Calculations on Heusler TaNi₂Al with r²SCAN yield a volume of 13.1 Å³/atom.

With r2SCAN+D3(BJ), we obtain for Mg₂CdZnO₄ (space group I4̄2m, #121) ((001) plane strained biaxially by +0.8%) a volume of 12.7 Å³/atom.

With MS1, we obtain for MgZn3S4 (space group P3m1) a volume of 20.6 Å³/atom.

Calculations on Ca₂N₂H (space group C2/c, #15) with HSE yield a volume of 14.8 Å³/atom.

Calculations on YAg2GaS4 (space group I-4) with MACE-MPA-0 (machine-learned potential) yield a volume of 24.8 Å³/atom.

With MACE-MPA-0 (machine-learned potential), we obtain for InAl4P5 (space group Imm2) a volume of 21.8 Å³/atom.

Calculations on NbWSiC₃ (space group P3m1, #156) ((101̄0) plane strained biaxially by -1.6%) with HSE yield a volume of 12.0 Å³/atom.

Calculations on Y₃Al₂InN₆ (space group C2/m, #12) with r2SCAN+D3(BJ)-ATM yield a volume of 12.5 Å³/atom.

With SevenNet-l3i5 (machine-learned potential), we obtain for anti-ThCr2Si2-type La₂BiO₂ ((001) plane strained biaxially by +1.6%) a volume of 24.3 Å³/atom.

With GGA-PBEsol, we obtain for BAl₃P₃Sb (space group P3m1, #156) a volume of 20.0 Å³/atom.

Calculations on ZrMo₃CN₃ (space group Amm2, #38) with GGA-PBEsol yield a volume of 10.4 Å³/atom.

With HSE, we obtain for Ag₉Pt (space group P4/mmm, #123) a volume of 17.4 Å³/atom.

Calculations on Sr₄IrRu (space group P4/mmm, #123) with BLYP yield a volume of 32.1 Å³/atom.

Calculations on Ti₅Ga (space group Cmmm, #65) (uniaxial strain ∥ [001]: +1%) with SevenNet-0 (machine-learned potential) (remark: doubtful: it relaxed to a cell whose proportions differ from the given one's by over 8%) yield a volume of 16.7 Å³/atom.

Calculations on SnHfSi₂O₈ (space group P2/m, #10) with r2SCAN+rVV10 yield a volume of 9.9 Å³/atom.

With GFN1-xTB (tight binding), we obtain for GeC (space group R3̄m, #166) ((101̄0) plane strained biaxially by -1.5%) a volume of 12.6 Å³/atom.

Calculations on CaFeOTe (space group P21/m) with PET-OMat-S+D3(BJ) (machine-learned potential) yield a volume of 20.4 Å³/atom.

Calculations on TiPt₄Al (space group Cmmm, #65) ((001) plane strained biaxially by +2%) with EAM (force field) (remark: doubtful: it relaxed to a cell whose proportions differ from the given one's by over 8%) yield a volume of 15.6 Å³/atom.

Calculations on MgCO₃ (space group P321, #150) (uniaxial strain ∥ [0001]: +2%) with PET-MAD-S 1.6 (machine-learned potential) yield a volume of 9.5 Å³/atom. When unstrained MgCO3 (R-3c) is measured, the volume is 9.32 Å³/atom (diffraction).

With GGA-PBEsol, we obtain for Cs3RbPd2H8 (space group P-4) a volume of 22.7 Å³/atom.

With optB88-vdW, we obtain for TiNbVW (space group F4̄3m, #216) a volume of 16.0 Å³/atom.

Calculations on GaAl₄P₂As₃ (space group I4̄m2, #119) (uniaxial strain ∥ [110]: +1.5%) with LAK yield a volume of 22.6 Å³/atom.

With HSE, we obtain for Sr₂Ru₄Si₃Ge (space group Amm2, #38) a volume of 18.5 Å³/atom.

Calculations on Rh4Sn3Pb5 (space group P-43m) (-1.2% uniaxial strain along [110]) with r²SCAN yield a volume of 23.1 Å³/atom.

Calculations on Ga₅PAs₃Sb (space group R3m, #160) with PET-OMAD-S (machine-learned potential) yield a volume of 23.3 Å³/atom.

With DFT-LDA, we obtain for InAl₃P₃Sb (space group P3m1, #156) a volume of 23.1 Å³/atom.

With r2SCAN+D3(BJ), we obtain for 2H-WS₂ (space group P6₃/mmc, #194) a volume of 18.0 Å³/atom. As measured, it has a volume of 17.68 Å³/atom (diffraction).

Calculations on La₃Pt₆Cu₂Au (space group C2/m, #12) with r²SCAN yield a volume of 18.8 Å³/atom.

Calculations on Hf₃Si (space group Pm3̄m, #221) with DFT-LDA yield a volume of 18.2 Å³/atom.

With GGA-PBEsol, we obtain for Ca₄AsP₁₁ (space group P1, #1) ((100) plane strained biaxially by +2%) a volume of 21.7 Å³/atom.

With r²SCAN, we obtain for NaCuHgSnSe₄ (space group I4̄, #82) ((110) plane strained biaxially by -1.2%) a volume of 27.1 Å³/atom.

Calculations on ScAlN₂ (space group C2/m, #12) (uniaxial strain ∥ [100]: +1%) with r²SCAN yield a volume of 10.0 Å³/atom.